MgPb2Sn2Te5 in R3m, rhombohedral
functional: PET-OMAD-S (machine-learned potential)
average volume per atom: 30.9 Å^3/atom

BaAuGe3 in I4mm, tetragonal
functional: SOGGA11
average volume per atom: 23.1 Å^3/atom

Fe2P2O7 in C2/m, monoclinic
functional: GGA-PBEsol
average volume per atom: 10.9 Å^3/atom
measured: Fe2P2O7 (P21/c): volume = 10.37 Å³/atom (296 K, diffraction)

Ba3Sr2PbO6 in C2, monoclinic
functional: HSE
average volume per atom: 19.4 Å^3/atom

Zn2OCl2 in Fddd, orthorhombic
functional: HSE
average volume per atom: 17.5 Å^3/atom

Ba3W2O9 in R-3m, at 6 GPa
functional: r²SCAN
average volume per atom: 13.6 Å^3/atom
measured: Ba3W2O9 (R-3c) at ambient pressure: volume = 14.80 Å³/atom (diffraction)

Al2TeSe4 in C2/m, monoclinic
functional: r²SCAN+D3(BJ)
average volume per atom: 26.3 Å^3/atom

C18H10Cl2O2S2 in P-1, triclinic
functional: r²SCAN+D4
average volume per atom: 11.1 Å^3/atom
measured: volume = 11.20 Å³/atom (130 K, diffraction)